| Formula | Space group | Case | measured | Functional | Volume [Å³/atom] |
|---|---|---|---|---|---|
| tetragonal Co3 Ga4 | P4/mmm | - | - | r2SCAN | 13.0 |
| monoclinic Co1 Mn1 Sn2 Y2 | P21/m | - | - | r2SCAN | 22.0 |
| monoclinic calcium nitride | C2/m | - | - | r2SCAN | 19.9 |
| hexagonal O3 Se2 Te2 | P-62c | - | - | r2SCAN+rVV10 | 21.7 |
| triclinic Ba1 Bi2 Si1 | P-1 | - | - | r2SCAN | 34.5 |
| triclinic Mn1 O1 S3 Sr2 | P1 | - | - | r2SCAN | 22.9 |
| triclinic C5 V6 | P-1 | spin-restricted | C5 V6 (P3112): volume 9.79 Å³/atom (diffraction) | r2SCAN | 9.6 |
| BeWN2 | R3m | - | - | r2SCAN | 8.9 |